Simulation summary

compound	symmetry	system	experiment	theory	remark	ω_max(Γ) [cm^-1]
breithauptite (NiSb)	-	-	-	DFT-r2SCAN	without LO-TO splitting	258
tetragonal Mg2ZnTe3	I-4m2	-	-	DFT-PBEsol	without LO-TO splitting	293
alpha-quartz GeO2	-	-	highest zone-centre phonon = 960 cm⁻¹ (Raman)	rigid-ion Morse (force field)	without LO-TO splitting	1041
D022 TiAl3	I4/mmm	at 9 GPa	-	PET-OMat-S (machine-learned potential)	without LO-TO splitting	383